We ran HSE06@PBE on a sheet of SnPtS2Se2 in P2/m (1 layer) and found that its calculated direct gap E_g,dir is 2.273 eV. We ran HSE on a two-dimensional crystal of S3Se3Sn2Ti in R3 (1L) and found that its calculated direct gap E_g,dir is 1.362 eV. We ran PBE+D3(BJ) on a two-dimensional crystal of As2S3 in P-1 (1L) and found that its calculated direct gap E_g,dir is 2.201 eV. In the lab, bulk As2S3 (phase not stated) shows a smallest direct gap of 2.9 eV (single crystal, optical absorption and reflectivity). We ran DFT-LDA on wurtzite CSi and found that its calculated direct gap E_g,dir is 3.871 eV. Measurements on CSi (3C, F-43m) find a smallest direct gap of 6.0 eV (298 K). We ran HSE06+D3(BJ) on the (11-20) surface of ZnGeN2 in R3m (9.7 Å film) and found that its calculated direct gap E_g,dir is 1.219 eV. As measured, bulk ZnGeN2 (Pna21) has a band gap of 3.3 eV (approximate value). When ordered InSe0.5S0.5 in Pmn21 is calculated with PBE0@PBE, the calculated direct gap E_g,dir is 2.788 eV. When a (010) slab of ordered Ba0.2Sr0.8O in Immm (film 10.4 angstroms in thickness) is calculated with GGA-PBE, the calculated direct gap E_g,dir is 2.331 eV. When fluorite CdF2 is calculated with HSE06@PBE, the calculated direct gap E_g,dir is 5.486 eV. When it is measured, the smallest direct gap is 8.4 eV. When a two-dimensional crystal of PtS2 in P-3m1 (1L) is calculated with GGA-PBEsol, the calculated direct gap E_g,dir is 1.861 eV. We ran HSE on a (11-20) slab of ordered PbS0.5Se0.5 in R-3m (film 8.5 angstroms in thickness) and found that its calculated direct gap E_g,dir is 1.821 eV. Measurements on bulk PbS0.5Se0.5 (alloy, Fm-3m) find a band gap of 0.33 eV (300 K). We ran GGA-PBE on a (11-20) slab of ordered In0.5Al0.5N in P3m1 (film 8.3 angstroms in thickness) and found that its calculated direct gap E_g,dir is 1.035 eV. Experimentally, In0.5Al0.5N (alloy, wurtzite, P63mc) has an optical gap of 2.56 eV (film, sputtered on sapphire, degenerate n-type 10^20-10^21 cm-3, Burstein-Moss shifted). We ran GGA-PBE on a (010) slab of ordered CuCl0.5I0.5 in Pmc21 (film 7.0 angstroms in thickness) and found that its calculated direct gap E_g,dir is 1.655 eV.